First-principles data

## ordered AlP0.5As0.5 [Pmn21]
PBEsol results
lattice constant a: 3.940 Å
lattice constant b: 7.881 Å
lattice constant c: 5.566 Å
density: 3.071 g/cm³
mean distance to the nearest neighbour: 2.389 Å
mean distance from Al to its 4 nearest neighbours: 2.413 Å

## ordered Hg0.5Zn0.5Se [P3m1]
PBE results
lattice constant a: 4.222 Å
lattice constant c: 6.996 Å
density: 6.519 g/cm³
mean distance to the nearest neighbour: 2.546 Å
shortest distance between two atoms: 2.481 Å

## WGeSi [P4/nmm]
PBEsol results
lattice constant a: 3.251 Å
lattice constant c: 8.018 Å

## TiSnSe4 [P2/m]
PBE+D3(BJ) results
lattice constant a: 5.822 Å
lattice constant b: 3.642 Å
lattice constant c: 6.606 Å
density: 5.719 g/cm³
mean distance to the nearest neighbour: 2.596 Å
β of the conventional cell: 90.31 °

## Cu6As2P3Br3 [R3], Pb atom occupying an As lattice site (Pb_As) (site 1 of 2), 1 in 4
PBE results
lattice constant a: 11.70 Å
lattice constant c: 7.991 Å
mean distance from the doped site to its 4 nearest neighbours: 2.972 Å
change in volume per atom: 3.050 %

## HfZr2N3 [P-3m1], Ta atom occupying a Zr lattice site (Ta_Zr), 12.5% Ta
PBEsol results
lattice constant a: 3.190 Å
lattice constant c: 7.842 Å
mean distance from the doped site to its 6 nearest neighbours: 2.231 Å
change in volume per atom: -1.100 %

## In5GaSb6 [Pm], Sn atom occupying an In lattice site (Sn_In) (site 5 of 5), 10% Sn
PBEsol results
lattice constant a: 7.944 Å
lattice constant b: 4.583 Å
lattice constant c: 11.20 Å
mean distance from the doped site to its 4 nearest neighbours: 2.880 Å
change in volume per atom: 0.972 %

## SrPtSi [P213]
PBE results
lattice constant a: 6.541 Å
expt.: a = 6.485 Å

## InTe [I4/mcm], Se atom occupying a Te lattice site (Se_Te), under +1% of biaxial strain in the (001) plane, 6.25% Se
PBEsol results
lattice constant a: 8.416 Å
lattice constant c: 6.969 Å
mean distance from the doped site to its 2 nearest neighbours: 2.635 Å
change in volume per atom: -0.634 %

## Cd3Hg3SSe5 [P3m1], Te substituting for Se (site 3 of 5), 1 in 15
r²SCAN results
lattice constant a: 4.345 Å
lattice constant c: 21.30 Å
mean distance from the doped site to its 4 nearest neighbours: 2.805 Å
change in volume per atom: 1.102 %

## 1T-PtSe2
PBE+D3(BJ) results
lattice constant a: 3.772 Å
lattice constant c: 4.822 Å
density: 9.869 g/cm³
mean distance to the nearest neighbour: 2.526 Å
mean spacing of the layers: 4.822 Å
expt.: a = 3.728, c = 5.081 Å (Cd(OH)2 type, 293 K, X-ray powder diffraction), density 9.53 g/cm³

## Ga2NP [R3m], O atom occupying a N lattice site (O_N), 1 in 7
PBEsol results
lattice constant a: 3.590 Å
lattice constant c: 17.33 Å
change in volume per atom: 2.564 %

## ordered W0.75Mo0.25 [R-3m], Cr atom occupying a Mo lattice site (Cr_Mo), under +1% of biaxial strain in the (0001) plane ({111} on the underlying cubic axes), 20% Cr
PBE results
lattice constant a: 9.084 Å
lattice constant c: 2.710 Å
mean distance from the doped site to its 8 nearest neighbours: 2.739 Å
change in volume per atom: -0.623 %

## NbSnS2 [P63/mmc], N substituting for S, 1 in 16
PBEsol results
lattice constant a: 3.282 Å
lattice constant c: 17.23 Å
mean distance from the doped site to its 3 nearest neighbours: 2.128 Å
change in volume per atom: -1.353 %

## PtNi3Si4 [Pmc21], Sn atom occupying a Si lattice site (Sn_Si) (site 2 of 4), 6.25% Sn
PBE results
lattice constant a: 3.431 Å
lattice constant b: 11.56 Å
lattice constant c: 5.361 Å
mean distance from the doped site to its 8 nearest neighbours: 2.662 Å
change in volume per atom: 2.308 %

## Nb2C [P-3m1], P atom occupying a C lattice site (P_C), under -1% of biaxial strain in the (0001) plane, 1 in 9
PBEsol results
lattice constant a: 3.079 Å
lattice constant c: 5.029 Å
mean distance from the doped site to its 6 nearest neighbours: 2.307 Å
change in volume per atom: 1.098 %

## MgZn5O6 [P31m]
PBE results
lattice constant a: 5.694 Å
lattice constant c: 5.285 Å
density: 5.004 g/cm³
mean distance to the nearest neighbour: 1.996 Å
shortest distance between two atoms: 1.984 Å

## Ti2CSn MAX phase
r²SCAN results
lattice constant a: 3.169 Å
lattice constant c: 13.72 Å
expt.: a = 3.16, c = 13.68 Å

## ordered Sn0.25Ge0.75 [P3m1], Ga atom occupying a Ge lattice site (Ga_Ge) (site 3 of 9), 1 in 27
PBEsol results
lattice constant a: 4.144 Å
lattice constant c: 20.68 Å
mean distance from the doped site to its 4 nearest neighbours: 2.483 Å
change in volume per atom: -0.165 %

## Al3P2As [Imm2], Pb atom occupying an Al lattice site (Pb_Al) (next to 1 As and 3 P), 1 in 15
LDA results
lattice constant a: 3.932 Å
lattice constant b: 11.77 Å
lattice constant c: 5.550 Å
mean distance from the doped site to its 4 nearest neighbours: 2.678 Å
change in volume per atom: 2.491 %

## hexagonal Na3Sb, Ca atom occupying a Na lattice site (Ca_Na) (11-fold site), 1 in 18
PBE results
lattice constant a: 5.385 Å
lattice constant c: 9.668 Å
mean distance from the doped site to its 11 nearest neighbours: 3.467 Å
change in volume per atom: 2.111 %

## VFeSb [F-43m]
r²SCAN results
lattice constant a: 5.752 Å
density: 7.976 g/cm³
mean distance to the nearest neighbour: 2.491 Å
mean distance from Sb to its 4 nearest neighbours: 2.491 Å
expt.: a = 5.823 Å (MgAgAs type (half-Heusler))

## SnPtS2Se2 [C2/m]
PBE+D3(BJ) results
lattice constant a: 12.89 Å
lattice constant b: 3.685 Å
lattice constant c: 6.386 Å
density: 6.590 g/cm³
mean distance to the nearest neighbour: 2.485 Å
β of the conventional cell: 117.1 °

## rhombohedral perovskite KNbO3, Ti atom occupying a Nb lattice site (Ti_Nb), 1 in 7
PBE results
lattice constant a: 5.719 Å
lattice constant c: 7.030 Å
mean distance from the doped site to its 3 nearest neighbours: 1.873 Å
change in volume per atom: -0.968 %

## CaSb2 [P21/m]
PBE results
lattice constant a: 4.671 Å
lattice constant b: 4.296 Å
lattice constant c: 8.857 Å
density: 5.478 g/cm³
mean distance to the nearest neighbour: 3.107 Å
β of the conventional cell: 104.7 °
expt.: a = 4.74, b = 4.18, c = 9.071 Å (monoclinic, 300 K, powder XRD, on the paper's own axes)

## SnSi5 [I-4m2]
PBEsol results
lattice constant a: 3.963 Å
lattice constant c: 16.93 Å

## Na3N [P6/mmm], O atom occupying a N lattice site (O_N), 1 in 8
PBEsol results
lattice constant a: 4.421 Å
lattice constant c: 4.718 Å
mean distance from the doped site to its 8 nearest neighbours: 2.523 Å
change in volume per atom: -0.389 %

## TiW2HfSi4 [Pmm2], Ge substituting for Si (next to 2 Hf, 6 Si, 1 Ti and 3 W), 25% Ge
r²SCAN results
remark: doubtful: the cells may differ in a second way, such as a distortion that only some of them made, so their differences needn't come from the stated change
lattice constant a: 3.047 Å
lattice constant b: 7.858 Å
lattice constant c: 5.274 Å
mean distance from the doped site to its 12 nearest neighbours: 2.872 Å
change in volume per atom: 1.617 %

## Pb3ZrTi2O9 [Pm]
PBEsol results
lattice constant a: 5.784 Å
lattice constant b: 3.967 Å
lattice constant c: 8.937 Å

## CoNiSi2, slab model of the (010) surface, about 12 Å thick (on the ordered crystal's own axes)
PBEsol results
lattice constant a: 3.094 Å
lattice constant b: 5.202 Å
mean distance to the nearest neighbour: 2.233 Å
height between the outermost atoms: 10.54 Å

## Ta2NbCN2 [Amm2], Zr atom occupying a Ta lattice site (Zr_Ta), 8.33% Zr
PBEsol results
lattice constant a: 2.917 Å
lattice constant b: 9.177 Å
lattice constant c: 5.183 Å
mean distance from the doped site to its 6 nearest neighbours: 2.222 Å
change in volume per atom: 0.848 %

## Zn2SnSiO6 [R3], Al substituting for Zn (6-fold site), 1 in 8
PBE results
lattice constant a: 5.156 Å
lattice constant c: 13.85 Å
mean distance from the doped site to its 6 nearest neighbours: 2.003 Å
change in volume per atom: 0.083 %